Simulation summary

DFT (LDA) gives V2Nb2MoC5 [R-3m] a mean atomic volume of 10 Å³/atom.
GLLB-SC predicts that SnSiO4 [Pmma] (at p = 6 GPa) has a CBM effective mass of 0.66 mₑ.
DFT-PBEsol predicts that K3As (potassium arsenide) [P63/mmc] has a mean atomic volume of 37 Å³/atom. When it is measured, the volume is 36.99 Å³/atom (diffraction).
PET-OMat-S (machine-learned potential) gives PdNi3SiGe3 [Pm] ([001], [010] shear strain component = +2.25%) a strain energy E_s of 1.473 meV atom⁻¹ and a σ_shear of 1.486 GPa.
PET-OMat-S (machine-learned potential) predicts that La2NiAlO6 [P4/mmm] has a bulk modulus of 172 GPa.
DFT-PBEsol gives NaCdSb [Pnma] (remark: without LO-TO splitting) a maximum zone-center phonon frequency (no LO-TO splitting) of 154 cm-1.
DFT-PBEsol gives Th2Ag [I4/mcm] a DOS within ~0.2 eV of E_F of 1.239 states/eV per atom, a G_H of 29.40 GPa, a polycrystalline Young's modulus (Hill) of 78.83 GPa, a second-order elastic constant C11 of 120.3 GPa, a second-order elastic constant C12 of 70.47 GPa and a second-order elastic constant C13 of 60.96 GPa.
DFT-PBE predicts that Ta8Nb2Ge5 [C2/m] (remark: doubtful: the cells may differ in a second way, such as a distortion that only some of them made, so their differences needn't come from the stated change) has a DOS within ~0.4 eV of E_F of 0.492 states/eV per atom.